{"compound": "GaAl2PSb2", "space_group": "Cm", "method": "PET-OMAD-S (machine-learned potential)", "remark": "without LO-TO splitting", "highest Γ-point phonon frequency [cm⁻¹]": 400}
{"compound": "Sb3AlP4", "space_group": "P-4m2", "method": "PET-OMAD-S (machine-learned potential)", "remark": "without LO-TO splitting", "highest Γ-point phonon frequency [cm⁻¹]": 414}
{"compound": "MoRu2Al", "space_group": "Fm-3m", "method": "r2SCAN", "remark": "without LO-TO splitting", "highest Γ-point phonon frequency [cm⁻¹]": 318}
{"compound": "α-zirconium", "method": "PBEsol", "remark": "without LO-TO splitting", "highest Γ-point phonon frequency [cm⁻¹]": 159}
{"compound": "AlB2-type ScB2", "space_group": "P6/mmm", "method": "PET-OMAD-S (machine-learned potential)", "remark": "without LO-TO splitting", "highest Γ-point phonon frequency [cm⁻¹]": 767}
{"compound": "boron thiophosphate", "space_group": "I-4", "method": "PET-OMAD-S (machine-learned potential)", "remark": "without LO-TO splitting", "highest Γ-point phonon frequency [cm⁻¹]": 678}
{"compound": "hcp Mg", "space_group": "P63/mmc", "system": "at 1 GPa", "expt.": "Mg (hcp, P63/mmc) at ambient pressure: highest zone-centre phonon 7.23 THz (290 K, Γ3+ mode, from force-constant fit to measured phonon data)", "method": "PET-OMAD-S (machine-learned potential)", "remark": "without LO-TO splitting", "highest Γ-point phonon frequency [cm⁻¹]": 262}
{"compound": "Pt2GeSi", "space_group": "P4/mmm", "method": "PBE", "remark": "without LO-TO splitting", "highest Γ-point phonon frequency [cm⁻¹]": 310}
{"compound": "Ge3Si", "space_group": "P-4m2", "method": "PBEsol", "remark": "without LO-TO splitting", "highest Γ-point phonon frequency [cm⁻¹]": 392}
{"compound": "D022 titanium trialuminide", "system": "under uniaxial strain of +0.8% in the [001] direction", "method": "PET-MAD-S 1.6 (machine-learned potential)", "remark": "without LO-TO splitting", "highest Γ-point phonon frequency [cm⁻¹]": 346}
{"compound": "Ir3Cu", "space_group": "P-6m2", "method": "r2SCAN", "remark": "without LO-TO splitting", "highest Γ-point phonon frequency [cm⁻¹]": 240}
{"compound": "rock-salt HfC", "space_group": "Fm-3m", "method": "PBEsol", "remark": "without LO-TO splitting", "highest Γ-point phonon frequency [cm⁻¹]": 450}
{"compound": "ordered Mg0.5Zn0.5O", "space_group": "P-6m2", "system": "under uniaxial strain of +2% in the [1-100] direction", "method": "rigid-ion Morse (force field)", "remark": "without LO-TO splitting", "highest Γ-point phonon frequency [cm⁻¹]": 633}
{"compound": "Mo2CSi", "space_group": "P-6m2", "method": "r2SCAN", "remark": "without LO-TO splitting", "highest Γ-point phonon frequency [cm⁻¹]": 595}
{"compound": "AgCuSn", "space_group": "F-43m", "method": "PBEsol", "remark": "without LO-TO splitting", "highest Γ-point phonon frequency [cm⁻¹]": 189}
{"compound": "Si2P2O", "space_group": "Cmc21", "method": "PET-MAD-S 1.6 (machine-learned potential)", "remark": "without LO-TO splitting", "highest Γ-point phonon frequency [cm⁻¹]": 910}
{"compound": "cubic strontium fluoride", "space_group": "Fm-3m", "system": "at 6 GPa", "expt.": "SrF2 (fluorite, Fm-3m) at ambient pressure: highest zone-centre phonon 383 cm⁻¹ (300 K)", "method": "PET-OMAD-S (machine-learned potential)", "remark": "without LO-TO splitting", "highest Γ-point phonon frequency [cm⁻¹]": 316}
{"compound": "AlB2-type VB2", "space_group": "P6/mmm", "system": "at 5 GPa", "method": "PBEsol", "remark": "without LO-TO splitting", "highest Γ-point phonon frequency [cm⁻¹]": 963}
{"compound": "LaScInN3", "space_group": "I4mm", "method": "PBEsol", "remark": "without LO-TO splitting", "highest Γ-point phonon frequency [cm⁻¹]": 566}
{"compound": "ceria (CeO2)", "system": "biaxial ε_∥ = +0.75%, (001) plane", "expt.": "unstrained CeO2 (cubic fluorite, Fm-3m): highest zone-centre phonon 464 cm⁻¹ (ceramic, 300 K, Raman scattering)", "method": "PBEsol", "remark": "without LO-TO splitting", "highest Γ-point phonon frequency [cm⁻¹]": 440}
{"compound": "2H-SiC", "space_group": "P63mc", "system": "at 6 GPa", "expt.": "SiC (3-layer polytype, F-43m) at ambient pressure: highest zone-centre phonon 795 cm⁻¹ (Raman)", "method": "Vashishta (force field)", "remark": "without LO-TO splitting", "highest Γ-point phonon frequency [cm⁻¹]": 1048}
{"compound": "Al4PN3", "space_group": "R3m", "method": "PBEsol", "remark": "without LO-TO splitting", "highest Γ-point phonon frequency [cm⁻¹]": 728}
{"compound": "Mg3NF3", "space_group": "Pm-3m", "system": "-1.2% biaxial strain in the (111) plane", "method": "PBEsol", "remark": "without LO-TO splitting", "highest Γ-point phonon frequency [cm⁻¹]": 604}
{"compound": "rock salt calcium oxide", "space_group": "Fm-3m", "system": "at 5 GPa", "expt.": "CaO (Fm-3m) at ambient pressure: highest zone-centre phonon 311 cm⁻¹", "method": "PBEsol", "remark": "without LO-TO splitting", "highest Γ-point phonon frequency [cm⁻¹]": 303}
{"compound": "W2RhAl5", "space_group": "P4/mmm", "method": "PET-OMat-S (machine-learned potential)", "remark": "without LO-TO splitting", "highest Γ-point phonon frequency [cm⁻¹]": 357}
{"compound": "TiTaCN", "space_group": "P4/mmm", "method": "PBEsol", "remark": "without LO-TO splitting", "highest Γ-point phonon frequency [cm⁻¹]": 632}
{"compound": "rock salt potassium fluoride", "system": "at 15 GPa", "expt.": "KF (Fm-3m) at ambient pressure: highest zone-centre phonon 185.8 cm⁻¹", "method": "rSCAN", "remark": "without LO-TO splitting", "highest Γ-point phonon frequency [cm⁻¹]": 323}
{"compound": "fluorite-type lanthanum dihydride", "space_group": "Fm-3m", "system": "biaxial ε_∥ = +1%, (001) plane", "method": "LDA", "remark": "without LO-TO splitting", "highest Γ-point phonon frequency [cm⁻¹]": 976}
{"compound": "ordered Sc0.5In0.5N", "space_group": "P3m1", "method": "PBE", "remark": "without LO-TO splitting", "highest Γ-point phonon frequency [cm⁻¹]": 549}
{"compound": "antifluorite potassium hexachloroplatinate", "expt.": "highest zone-centre phonon 346 cm⁻¹ (cubic, powder, Raman and INS)", "method": "PBEsol", "remark": "without LO-TO splitting", "highest Γ-point phonon frequency [cm⁻¹]": 345}
{"compound": "rock-salt CaSe", "space_group": "Fm-3m", "system": "at 6 GPa", "expt.": "CaSe (Fm-3m) at ambient pressure: highest zone-centre phonon 168 cm⁻¹ (single crystal, infrared reflection)", "method": "PBE+D3(BJ)", "remark": "without LO-TO splitting", "highest Γ-point phonon frequency [cm⁻¹]": 224}
{"compound": "GaAl2N3", "space_group": "I4/mmm", "system": "under uniaxial strain of +2% in the [100] direction", "method": "PBEsol", "remark": "without LO-TO splitting", "highest Γ-point phonon frequency [cm⁻¹]": 715}